Calculated properties

Formula  Space group  System  experimental value  Functional  Remark  Result
rhombohedral Co₂NiBa₂O₆  R-3m  -  -  PBE+U  -  formation energy per atom -1.90 eV atom⁻¹
orthorhombic ordered NaTa₀.₅Nb₀.₅O₃  Pmm2  -  -  WC  doubtful: it includes the strain energy of another functional's geometry  formation energy per atom -2.77 eV atom⁻¹
tetragonal tungsten digermanide  I4/mmm  3 GPa  -  PET-MAD-S 1.6 (machine-learned potential)  -  lowest zone-center optical phonon frequency (negative if imaginary) 174.8 cm-1
orthorhombic NbTaCN  Pmn2₁  -  -  GGA-PBE  -  volume 11.2 Å³ per atom
orthorhombic Ni₂FePt  Pmmm  -  -  GGA-PBE  not the ground state  electronic DOS in a window of about ±0.4 eV centered on the Fermi energy 1.302 states/eV per atom; largest local spin magnetic moment μ_spin 3.030 μB
cinnabar (mercury sulfide)  -  -  band gap 2.0 eV (α (cinnabar, hexagonal))  HSEsol  -  computed E_g (direct) 2.078 eV
MoSeTe  P-3m1  -3.6% biaxial strain in the (0001) plane  -  PBE+D3(BJ)  -  lowest zone-center optical phonon frequency (negative if imaginary) 31.76 cm-1
rhombohedral Ga₅In₂As₇  R3m  under biaxial strain of +2% in the (0001) plane  -  GGA-PBE  -  lattice parameter a 4.240 angstrom; length of lattice vector c 70.70 angstrom; mass density 4.990 g cm⁻³; average nearest-neighbour interatomic distance 2.522 angstrom; min. Ga–1NN distance 2.485 angstrom; longest Ga–neighbour distance in the first coordination sphere 2.566 angstrom
Mg5ZnO6  C2/m  -1% biaxial strain in the (001) plane  -  PBEsol+D3  -  strain-induced change in total energy 2.387 meV/atom; half-trace of the in-plane stress tensor (compression negative) -4.071 GPa
rhombohedral Ru₁₁Mo  R32  ε_[1-100] = +0.5%, uniaxial  -  GFN1-xTB (tight binding)  -  strain-induced change in total energy 0.402 meV/atom; stress along the uniaxial loading direction (positive for tension) 1.555 GPa
hexagonal MoTiN₂  P6₃/mmc  -3% equibiaxial strain in (0001), other strain components zero  -  PET-OMat-S (machine-learned potential)  -  strain-induced change in total energy 41.51 meV/atom; half-trace of the in-plane stress tensor (compression negative) -24.43 GPa
Hf2Fe3Ge  P63/mmc  -  -  GGA-PBE  -  lattice parameter a 4.986 angstrom; length of lattice vector c 8.088 angstrom
rhombohedral Li₂SbVO₆  R-3  cell parameters taken from Li₂SbNbO₆  -  GGA-PBEsol  -  lowest zone-center optical phonon frequency (negative if imaginary) 58.47 cm-1
tetragonal CoYSrO₄  I4mm  -  -  GGA-PBEsol  -  volume 11.6 Å³ per atom
rhombohedral Sr₂OTe  R-3m  -  -  PBE+D3(BJ)  -  computed bandgap 0.94 eV
M'-type yttrium tantalate  -  under biaxial strain of -1% in the (100) plane  unstrained YTaO4 (P2/c): volume 12.25 Å³/atom (diffraction)  AM05  -  volume 12.0 Å³ per atom
orthorhombic Zn₆MgO₇  Imm2  under biaxial strain of +1% in the (001) plane  -  GGA-PBE  -  lattice parameter a 3.308 angstrom; cell length b 23.12 angstrom; length of lattice vector c 4.544 angstrom; mass density 5.049 g cm⁻³; average nearest-neighbour interatomic distance 2.001 angstrom; min. Mg–1NN distance 1.984 angstrom
cubic NiTaSi  F-43m  -  -  GGA-PBEsol  -  bulk modulus B 203 GPa
MoS2  -  sheet  -  revPBE  -  computed E_g (direct) 1.675 eV
WSSe  -  nanosheet, uniaxial strain ε_xx = +1%, x ∥ shortest lattice vector  -  GGA-PBEsol  -  computed E_g (direct) 1.760 eV
monoclinic ordered Sc₀.₆Ga₀.₂Al₀.₂N  Cm  -  -  r²SCAN  -  static ε_r 62.4
tetragonal Ni₅PtFeMn  P4/mmm  under biaxial strain of -1.5% in the (100) plane  -  BLYP  -  electronic DOS in a window of about ±0.2 eV centered on the Fermi energy 0.755 states/eV per atom; spin polarisation in the vicinity of the Fermi level -35.51 %; largest local spin magnetic moment μ_spin 3.157 μB
monoclinic Y₅GaN₆  Cm  -  -  PET-MAD-S 1.6 (machine-learned potential)  -  G_VRH 51.11 GPa; Hill Young's modulus E_H 134.5 GPa; Poisson's ratio from the Hill-averaged bulk and shear moduli 0.316; isotropic aggregate V_P 6.121 km/s; polycrystalline transverse sound velocity 3.176 km/s; Debye temperature from elastic constants 417.1 K
Hf2TiSe6  P-3m1  -  -  r2SCAN+D3(BJ)  doubtful: it includes the strain energy of another functional's geometry  formation energy per atom -1.44 eV atom⁻¹